LAK predicts that orthorhombic TiWC2 (titanium tungsten carbide) (space group Pmm2, #25) has a formation energy of -0.1 eV per atom.
PET-OMat-S (machine-learned potential) gives In2SbAs (space group P-4m2) a formation energy of -0.2 eV per atom.
DFT (PBEsol) predicts that Ge2Sn (space group P-3m1) has a volume of 27 Å³ per atom.
DFT (PBE) predicts that rock-salt InN (space group Fm-3m) has a density of states at the Fermi level of 0.013 states/eV per atom, a shear modulus (Hill average) of 95.23 GPa, a Young's modulus (Hill average) of 238.2 GPa, an elastic constant C11 of 251.9 GPa, an elastic constant C12 of 113.2 GPa and an elastic constant C44 of 117.8 GPa.
PBE+U gives orthorhombic Ba5Ti4CrO15 (barium titanium chromium oxide) (space group Cmmm, #65) a volume of 13 Å³ per atom.
r2SCAN+rVV10 gives SnGeS4 (space group P-3m1) a hole mass (harmonic mean over directions) of 0.663 m_e.
As measured, SiC (P63mc) has a = 3.08 Å (4H, may contain about 1 at% Al, X-ray diffraction) and a density of 3.21 g/cm³ (4-layer polytype, ceramic, sintered, mixed 4H/6H, powder with 0.6 wt% O). DFT (PBE) predicts that 4H-SiC (space group P63mc) has a lattice constant a of 3.094 Å, a lattice constant c of 10.13 Å, a density of 3.172 g/cm³ and a mean distance to the nearest neighbour of 1.894 Å.
DFT (PBE) gives monoclinic Sc3InN4 (scandium indium nitride) (space group C2/m, #12) ([001] axis strained by +1.5%, remaining dimensions unchanged) a mean electron effective mass of 0.41 electron masses.
Measurements on Cd4HgS5 (phase not stated) find a density of 5.492 g/cm³ (orthorhombic, calculated from X-ray cell). DFT (PBEsol) predicts that Cd4HgS5 (space group P3m1) (P3m1 order with 20% unlike pairs) has a lattice constant a of 4.138 Å, a lattice constant c of 33.66 Å, a density of 5.393 g/cm³ and a mean distance to the nearest neighbour of 2.529 Å.
DFT (PBEsol) predicts that trigonal In3GaAl2Sb6 (indium gallium aluminum antimonide) (space group P3m1, #156) has a volume of 32 Å³ per atom.
DFT (PBE) gives Pt2RuCoSi4 (space group Pm) (at 12 GPa) a volume of 13 Å³ per atom.
SevenNet-l3i5 (machine-learned potential) predicts that hexagonal LiNi2Si (lithium nickel silicide) (space group P6_3/mmc, #194) has an elastic constant C44 of 41.05 GPa, a Poisson's ratio (Hill average) of 0.318, a longitudinal speed of sound in a polycrystal of 6.203 km/s, a transverse speed of sound in a polycrystal of 3.203 km/s and an elastic Debye temperature of 464.0 K.
DFT (PBE) gives rhombohedral Zn5Se2Te3 (space group R3m, #160) ((10-10) plane strained biaxially by +2%) a mean electron effective mass of 0.07 electron masses.
DFT (PBEsol) gives tetragonal GeSi3O8 (space group P-4, #81) ((001) plane strained biaxially by +1%) a theoretical band gap of 5.2 eV.
DFT (r2SCAN) gives trigonal Re2SeTe3 (space group P3m1, #156) a density of states within about 0.2 eV of the Fermi level of 0.458 states/eV per atom, a spin polarisation near the Fermi level of 65.69 % and a largest spin moment on one atom of 1.027 μB.
DFT (PBEsol) gives CoNi3Si8 (space group Pmmm) (remark: doubtful) a density of states within about 0.4 eV of the Fermi level of 0.195 states/eV per atom.
PBEsol+D3(BJ) gives trigonal LaCeO3 (lanthanum cerium oxide) (space group P3m1, #156) ((0001) plane strained biaxially by +0.8%) a largest spin moment on one atom of 0.784 μB.
DFT (PBEsol) predicts that trigonal In3Ga2AlSb6 (indium gallium aluminum antimonide) (space group P3m1, #156) (ordering with P3m1 symmetry, 25% of pairs unlike) has a volume of 32 Å³ per atom.
DFT (r2SCAN) predicts that orthorhombic Sc3AlN4 (scandium aluminum nitride) (space group Cmmm, #65) (-1% strain applied along the [001] axis) has a volume of 11 Å³ per atom.
Experiment gives CoSi (FeSi type, P213) a formation enthalpy of -24 kcal/mol. DFT (PBEsol) gives hexagonal CoSi (cobalt silicide) (space group P6_3/mmc, #194) a formation energy of 0.0 eV per atom.
DFT (PBE) predicts that WCrO6 (space group P4/mmm) (remark: without LO-TO splitting) has a highest zone-center phonon frequency of 836 cm⁻¹.
PBE+U predicts that monoclinic AgPd2CrO4 (silver palladium chromium oxide) (space group C2/c, #15) has a lattice constant a of 9.808 Å, a lattice constant b of 4.988 Å, a lattice constant c of 9.679 Å and a β of the conventional cell of 115.0 °.
MS2 gives trigonal Co-Au-In-Sn compound CoAu2InSn (space group P3m1, #156) a net magnetic moment of 0.4 μB per atom.
When RuAl (Pm-3m) is measured, the shear modulus is 106 GPa (polycrystal, experimental column of Table 8). When RuAl (B2, Pm-3m) is measured, the Young's modulus is 267 GPa. DFT (PBE) gives cubic Ru-Al compound RuAl (space group P2_13, #198) a density of states within about 0.2 eV of the Fermi level of 0.793 states/eV per atom, a shear modulus (Hill average) of 77.97 GPa, a Young's modulus (Hill average) of 205.6 GPa, an elastic constant C11 of 272.5 GPa, an elastic constant C12 of 146.8 GPa and an elastic constant C44 of 90.06 GPa.